DFT results

Q: What does PET-OMAD-S (machine-learned potential) give for TiTaC in Imma (+2.25% biaxial strain in the (001) plane)?
A: The V/N is 13 Å³ per atom.

Q: What does optB88-vdW give for Hf3CoPd2Ge3 in Amm2?
A: The calculated band gap is 0.0 eV.

Task: estimate the PBE result for ReMo₃S₈ in P6̄m2 (remark: doubtful: it includes the strain energy of another functional's geometry).
Answer: E_form -0.7 eV/atom

Q: What does vdW-DF2 give for NaAgBr2 in P3m1?
A: The E_form is -1.3 eV/atom.

Q: What does LDA give for PdRuSi₂ in P2₁ (remark: doubtful: it includes the strain energy of another functional's geometry)?
A: The E_form is -0.6 eV/atom.

Q: What does PBE+U give for Nb₂VO₇ in Cm?
A: The maximum site-projected spin moment is 1.090 μ_B.

Q: What does PBEsol give for Fe5Co4Ni in P4/mmm (+0.5% biaxial strain in the (001) plane)?
A: The perpendicular strain ε_⊥ along the (001) normal is -0.685 %.

Task: estimate the PET-OMAD-S (machine-learned potential) result for a sheet of InGaSe2 (+3% biaxial strain in its plane).
Answer: E_strain 13.45 meV per atom and mean in-plane 2D stress (positive = tensile) 2.056 N/m

Task: estimate the PET-MAD-S 1.6+D3(BJ) (machine-learned potential) result for SiSe₂ in Ibam.
Answer: V/N 28 Å³ per atom
Measurements on it find a volume of 28.28 Å³/atom (diffraction).

Q: What does r2SCAN give for SnZrMg₄O₈ in P2/m (+1.5% biaxial strain in the (001) plane) (remark: doubtful)?
A: The m_h* (harmonic average over directions) is 1.525 m_e.

Task: estimate the rVV10 result for AsP₃ in Cm.
Answer: lowest ω_opt(Γ) (< 0 if imaginary) 108.3 1/cm

Q: What does PBE give for Ga₂HgS₄ in C2?
A: The calculated band gap is 1.7 eV.
In experiments on Ga2HgS4 (I-4), the band gap is 2.84 eV (300 K, same data interpreted as direct gap, unpolarized, optical measurements).